Simulation summary

CdLa2MnO6 (R3), R3 order with 43% unlike pairs / PBEsol / mean atomic volume: 13.0 Å³/atom
VFeIrNi (Pmmm), +1% biaxial strain in the (001) plane / r2SCAN (remark: doubtful) / mean atomic volume: 12.6 Å³/atom
W2O5 (C2/c), -1% biaxial strain in the (001) plane / PBEsol / mean atomic volume: 11.6 Å³/atom
face-centered tetragonal In / PET-OMat-S (machine-learned potential) / mean atomic volume: 27.5 Å³/atom [expt.: volume 26.02 Å³/atom (diffraction)]
C26H10N4Te4 (P-1) / r2SCAN+rVV10 / mean atomic volume: 13.4 Å³/atom
Ba₂Pd₃Bi₃ (Immm) / r2SCAN / mean atomic volume: 28.8 Å³/atom
Sc2S (P-3m1) / rev-vdW-DF2 / mean atomic volume: 20.3 Å³/atom
ScAsO3 (R3m) / PBEsol / mean atomic volume: 14.4 Å³/atom
In2SnC (P63/mmc) / PET-OMAD-S (machine-learned potential) / mean atomic volume: 19.8 Å³/atom
LiTaO2 (P63/mmc) / AM05 / mean atomic volume: 9.4 Å³/atom
RbPbP (P6₃mc) / PET-MAD-S 1.6+D3(BJ) (machine-learned potential) / mean atomic volume: 32.5 Å³/atom
NbMo₅ (Cmmm) / PET-OMat-S (machine-learned potential) / mean atomic volume: 16.2 Å³/atom